Calculated properties

Ir2TlPb2 (No. 164), +2.4% uniaxial deformation along [0001] by GGA-PBEsol → density of states at the Fermi level 0.338 states/eV per atom, energy relative to the unstrained cell 1.939 meV/atom, uniaxial stress, positive in tension 1.172 GPa
RuSi2 (Fm-3m) by GGA-PBEsol → density of states at the Fermi level 0.864 states/eV per atom
Mn4Co4CN (No. 123) by GGA-PBEsol → density of states at the Fermi level 1.153 states/eV per atom, spin polarisation near the Fermi level -23.94 %, largest spin moment on one atom 1.965 μB
WTiS2Te2 (P3m1) by GGA-PBE → density of states at the Fermi level 0.442 states/eV per atom
ZrNbN2 (No. 123) by DFT-LDA → density of states at the Fermi level 0.412 states/eV per atom, mean Fermi velocity 9.064 10⁵ m/s, energy relative to the P3m1 structure -489.4 meV/atom
Co (No. 225) by optB86b-vdW → density of states at the Fermi level 1.220 states/eV per atom, mean Fermi velocity 3.640 10⁵ m/s, spin polarisation near the Fermi level -76.28 %, shear modulus (Hill average) 107.3 GPa, Young's modulus (Hill average) 277.6 GPa, elastic constant C11 308.4 GPa; vs observed: Young's modulus 199.7 GPa (β (fcc), 298 K), C11 225 GPa (298 K); Co (ε, hcp, P63/mmc): shear modulus 77.3 GPa
TiGe2 (No. 191) by GGA-PBEsol (remark: doubtful) → density of states at the Fermi level 0.565 states/eV per atom
hexagonal WC (No. 187) by r2SCAN meta-GGA → density of states at the Fermi level 0.135 states/eV per atom
FeNbSe4 (No. 8) by r2SCAN meta-GGA → density of states at the Fermi level 0.240 states/eV per atom
AgAl (No. 59), +1.2% isotropic strain within the (010) plane by GGA-PBEsol → density of states at the Fermi level 0.241 states/eV per atom
LaPtInSi2 (Pmm2), -1% uniaxial strain along [100] by GGA-PBE → density of states at the Fermi level 0.373 states/eV per atom, energy relative to the unstrained cell 0.403 meV/atom, uniaxial stress, positive in tension -0.860 GPa
simple cubic Bi (No. 221), at 0.5 GPa by WC → density of states at the Fermi level 0.556 states/eV per atom, mean Fermi velocity 17.09 10⁵ m/s, shear modulus (Hill average) 19.57 GPa, Young's modulus (Hill average) 52.57 GPa, elastic constant C11 143.5 GPa, elastic constant C12 12.06 GPa; vs observed: Bi (R-3m) at ambient pressure: shear modulus 12 GPa, Young's modulus 31.87 GPa (cast, specific gravity 9.78)